Calculated properties

CdSb4Te7 (P-3m1) | r²SCAN+rVV10 | volume: 31.9 A^3/atom
GaAlB2N4 (P1), P1 order with 54% unlike pairs | PET-MAD-S 1.6 (machine-learned potential) | volume: 8.5 A^3/atom
bismuth aluminum oxide (BiAlO3) (R-3c) | revPBE+D3(BJ) | volume: 10.8 A^3/atom
MgCdTe2 (P4/mmm), -0.5% uniaxial strain along [001] | r2SCAN meta-GGA | volume: 27.3 A^3/atom
In2BSb3 (Imm2), +1.2% uniaxial strain along [001] | PET-MAD-S 1.6 (machine-learned potential) | volume: 28.4 A^3/atom
CrVSe2Te2 (P-6m2), +1.5% biaxial strain in the (0001) plane | rev-vdW-DF2 | volume: 22.1 A^3/atom
rock-salt LaS (Fm-3m) | r²SCAN+rVV10 | volume: 25.2 A^3/atom [experiment: volume 25.08 Å³/atom (diffraction)]
spinel MgCr2S4 | r2SCAN meta-GGA | volume: 18.8 A^3/atom
Ni4GeSi3 (P21) | r2SCAN meta-GGA | volume: 12.2 A^3/atom
Ti3AlN (Pm-3m), at 3 GPa | PET-MAD-S 1.6 (machine-learned potential) | volume: 13.7 A^3/atom
zinc ruthenium arsenide (ZnRuAs2) (R3m) | optB88-vdW | volume: 22.0 A^3/atom
Co4SiGe3 (R3), +1% biaxial strain in the (0001) plane | MACE-MPA-0 (machine-learned potential) | volume: 12.1 A^3/atom
PbCdTe2 (P-6m2), at 3 GPa | DFT-LDA | volume: 34.6 A^3/atom
tin lead selenide (SnPbSe2) (P4/mmm) | DFT (PBE) | volume: 28.9 A^3/atom
KVOS (Pmm2) | SevenNet-0 (machine-learned potential) (remark: doubtful: it relaxed to a cell whose proportions differ from the given one's by over 8%) | volume: 22.0 A^3/atom
CeRu2Si2 (I4/mmm), -2% biaxial strain in the (100) plane | MACE-MPA-0 (machine-learned potential) | volume: 16.9 A^3/atom [experiment: unstrained CeRu2Si2 (I4/mmm): volume 17.15 Å³/atom (diffraction)]